HSEsol gives triclinic C<sub>10</sub>H<sub>8</sub>Br<sub>2</sub>F<sub>2</sub>N<sub>2</sub>Pd in P-1 (pressurized to 0.5 GPa) (remark: doubtful) a hole mass (harmonic mean over directions) of 1.886 m_e.
DFT (LDA) gives tetragonal CdPb<sub>4</sub>S<sub>5</sub> in I4/mmm (keeping the CdPb<sub>4</sub>Se<sub>5</sub> lattice) a hole mass (harmonic mean over directions) of 0.239 m_e.
HLE17 gives tetragonal bismuth oxyselenide in I4/mmm (-0.8% [100] uniaxial strain) a hole mass (harmonic mean over directions) of 0.563 m_e. In the lab, unstrained Bi2O2Se (I4/mmm) shows a hole mass of 2.41 m_e (single crystal, longitudinal, ARPES).
DFT-r2SCAN gives orthorhombic SrGeOSe<sub>2</sub> in P2<sub>1</sub>2<sub>1</sub>2<sub>1</sub> a hole mass (harmonic mean over directions) of 0.793 m_e.
DFT-PBEsol gives orthorhombic Lu<sub>2</sub>SSe<sub>2</sub> in Immm a hole mass (harmonic mean over directions) of 0.327 m_e.
rMS-RPBEl gives Rb4Te3Se in Pm a hole mass (harmonic mean over directions) of 0.740 m_e.
DFT-r2SCAN predicts that trigonal RbCsAg<sub>2</sub>Te<sub>2</sub> in P-3m1 has a hole mass (harmonic mean over directions) of 0.186 m_e.
DFT-r2SCAN gives MgHgSn2P4 in I-4 a hole mass (harmonic mean over directions) of 0.250 m_e, a shear modulus (Hill average) of 31.01 GPa, a Young's modulus (Hill average) of 80.21 GPa, an elastic constant C11 of 91.48 GPa and an elastic constant C12 of 51.44 GPa.
DFT-r2SCAN gives Ag2ZnGeS2Se2 in Fmm2 (remark: doubtful) a hole mass (harmonic mean over directions) of 0.235 m_e.
TASK gives BaRhO6Br in P312 a hole mass (harmonic mean over directions) of 2.349 m_e.
mBJ gives monoclinic Ag<sub>3</sub>InP<sub>2</sub>O<sub>8</sub> in C2/m (under biaxial strain of +3% in the (001) plane) a hole mass (harmonic mean over directions) of 3.675 m_e.
DFT (LDA) gives C2H12B2N2 in P21/c a hole mass (harmonic mean over directions) of 1.904 m_e.
DFT-PBEsol gives pyrochlore bismuth stannate (under biaxial strain of -2% in the (110) plane) (remark: doubtful) a hole mass (harmonic mean over directions) of 2.643 m_e.
DFT-r2SCAN predicts that rhombohedral CsCl<sub>3</sub> in R-3m has a hole mass (harmonic mean over directions) of 2.154 m_e, an elastic constant C11 of 11.35 GPa, an elastic constant C12 of 8.45 GPa, an elastic constant C13 of 6.37 GPa and an elastic constant C33 of 11.04 GPa.
r²SCAN+rVV10 gives monoclinic Si<sub>5</sub>H<sub>10</sub>N<sub>2</sub>Te<sub>2</sub> in C2/c (pressurized to 6 GPa) a hole mass (harmonic mean over directions) of 0.805 m_e.
LAK predicts that orthorhombic CdAlNO in Pmc2<sub>1</sub> (keeping the ZnAlNO lattice) (remark: doubtful) has a hole mass (harmonic mean over directions) of 1.010 m_e.
DFT-HSE06 predicts that trigonal InGaWO<sub>6</sub> in P-31c (remark: doubtful) has a hole mass (harmonic mean over directions) of 1.825 m_e.
DFT-r2SCAN predicts that rhombohedral GaInO<sub>3</sub> in R3m has a hole mass (harmonic mean over directions) of 2.259 m_e.
optB88-vdW gives monoclinic SnGeSi<sub>4</sub>N<sub>8</sub> in Pm (+1% [100] uniaxial strain) a hole mass (harmonic mean over directions) of 1.257 m_e.
PBEsol+U+SOC predicts that cubic NaScRuH<sub>6</sub> in F-43m (keeping the NaLaRuH<sub>6</sub> lattice) (remark: doubtful) has a hole mass (harmonic mean over directions) of 6.951 m_e.
r²SCAN+D3(BJ) predicts that rhombohedral Rb<sub>2</sub>KCu<sub>3</sub>Bi<sub>2</sub> in R-3m has a hole mass (harmonic mean over directions) of 0.700 m_e.
DFT-PBEsol gives ZnSe in P42/mnm (+0.75% biaxial strain in the (100) plane) a hole mass (harmonic mean over directions) of 0.353 m_e, an energy relative to the unstrained cell of 0.574 meV/atom and a mean in-plane stress, positive in tension of 0.587 GPa. In the lab, unstrained ZnSe (zincblende, F-43m) shows a hole mass of 0.6 m_e (300 K).
DFT-r2SCAN predicts that PbHgSe2 in Pmc21 has a hole mass (harmonic mean over directions) of 0.575 m_e and a median energy of the optical transitions of 3.930 eV.
r²SCAN+D3(BJ) gives triclinic C<sub>17</sub>H<sub>22</sub>B<sub>10</sub> in P-1 (pressurized to 6 GPa) (remark: doubtful) a hole mass (harmonic mean over directions) of 2.443 m_e.
rVV10 predicts that orthorhombic C<sub>26</sub>H<sub>18</sub>N<sub>4</sub>Ni in Cmc2<sub>1</sub> (pressurized to 4.5 GPa) (remark: doubtful: the cell isn't fully relaxed) has a hole mass (harmonic mean over directions) of 2.338 m_e.
DFT (LDA) predicts that KMg4PAs2 in P4/mmm (at 3 GPa) (remark: doubtful) has a hole mass (harmonic mean over directions) of 0.553 m_e.
DFT-r2SCAN gives CaAg2Se2 in P-3m1 a hole mass (harmonic mean over directions) of 0.631 m_e.
DFT (LDA) gives CdI2-type hafnium disulfide (-2% [0001] uniaxial strain) a hole mass (harmonic mean over directions) of 0.742 m_e.
rVV10 gives monoclinic magnesium molybdate in C2/c (remark: doubtful) a hole mass (harmonic mean over directions) of 1.450 m_e.
DFT-r2SCAN predicts that tetragonal Rb<sub>3</sub>AlF<sub>6</sub> in I4/m (remark: doubtful) has a hole mass (harmonic mean over directions) of 8.439 m_e.
r²SCAN+rVV10 predicts that fcc argon in Fm-3m (pressurized to 2 GPa) (remark: doubtful) has a hole mass (harmonic mean over directions) of 1.725 m_e.
rVV10 gives CBr4 in I-42m (at 2 GPa) a hole mass (harmonic mean over directions) of 1.031 m_e.